Simulation summary

crystal, space group, case, experiment, functional, remark, result
B2 ruthenium monoaluminide, -, +1.2% biaxial strain parallel to (001), -, PBE, -, softest optical mode frequency at q = 0 (negative if unstable) 294.9 cm-1
wurtzite InN, P63mc, -2.25% biaxial strain in the (10-10) plane, "InN (F-43m): highest zone-centre phonon 457 cm⁻¹ (film, Raman scattering)", PBE, without LO-TO splitting, top zone-centre optical mode 561 cm-1
Al1 As6 Ga2 In3, P31m, -, -, B3LYP, -, calculated smallest valence-to-conduction band gap at the same k-point 1.035 eV
Ga2NI, P3m1, -, -, r²SCAN, -, calculated band gap 0.00 eV
ordered Cd0.5Zn0.5S0.5Se0.5, P3m1, -0.75% biaxial strain parallel to (0001), -, LDA, -, unit-cell parameter a 3.924 angstrom; lattice parameter c 6.677 angstrom; density 5.386 g/cm³; mean NN distance 2.397 angstrom; min. Zn–1NN distance 2.360 angstrom; longest center-to-vertex distance in the Zn coordination polyhedron 2.400 angstrom
C3 Pb1 Si3 Sn1, P3m1, +1.6% biaxial strain parallel to (0001), -, rev-vdW-DF2, -, ΔE vs. the undeformed cell 8.852 meV/atom; mean in-plane stress σ_∥ (positive = tensile) 5.708 GPa
ordered GeS0.5Te0.5, Cm, -1% biaxial strain parallel to (001), -, GLLB-SC, -, m_e* 0.24 m_0
Ag1 Mn3 Na5 O6, C2/c, -, -, PBE+U, -, unit-cell parameter a 12.18 angstrom; b-axis lattice constant 12.95 angstrom; lattice parameter c 5.927 angstrom; lattice parameter β (conventional cell) 113.6 °
S4 Sn1 Zr1, P-4m2, under 1 GPa pressure, -, PBEsol, -, volumetric strain -1.261 %
tellurium, P4/mmm, -, "Te (trigonal, P3121): bulk modulus 22 GPa", PBE+D3, -, bulk elastic modulus 57 GPa
PbSrTi2O6, P-6m2, -, -, HSE06, -, calculated smallest valence-to-conduction band gap at the same k-point 3.121 eV
Cd1 Hg1 Se3 Zn1, Imm2, -, -, SevenNet-l3i5 (machine-learned potential), without LO-TO splitting, top zone-centre optical mode 187 cm-1
Mo2 N3 V1, P-6m2, -, -, PBEsol, -, unit-cell parameter a 2.795 angstrom; lattice parameter c 16.54 angstrom; density 8.454 g/cm³; mean NN distance 2.108 angstrom
Ge1 In2 O7 Si1, Cm, -, -, PBE, doubtful, hole effective mass m_h* harmonically averaged over directions 2.327 m_0
ordered Rb0.5Li0.5TaO3, R32, -, -, optB88-vdW, -, calculated band gap 2.28 eV
MnFePdNi, Pmmm, -, -, PBE, -, V/N 13.1 A^3/atom
TiGe, F-43m, -, -, RPBE, -, calculated band gap 0.29 eV
Lu1 Ni2 Si2, I4/mmm, constrained to the LuPt2Si2 lattice, -, r²SCAN, -, calculated band gap 0.00 eV
Cl1 Hg2 P1, R3m, -, -, PET-OMat-S (machine-learned potential), -, enthalpy of formation -0.19 eV/atom
Mn2 Nb1 O7 V1, Ima2, -, -, PBE+U, -, enthalpy of formation -2.41 eV/atom
YSc3Ga3N7, R3m, -, -, PBEsol, -, hole effective mass m_h* harmonically averaged over directions 0.610 m_0
Mo1 S1 Se1, -, 2D form, -, GFN1-xTB (tight binding), -, softest optical mode frequency at q = 0 (negative if unstable) 175.0 cm-1
wurtzite InP, P63mc, -, InP (F-43m): volume 25.27 Å³/atom (diffraction), PBEsol, -, V/N 25.3 A^3/atom
CsCl-type RuSi, Pm-3m, -1.5% biaxial strain in the (110) plane, -, PW91, -, DOS near E_F (about ±0.2 eV) 0.123 states/eV per atom; ΔE vs. the undeformed cell 7.736 meV/atom; mean in-plane stress σ_∥ (positive = tensile) -6.371 GPa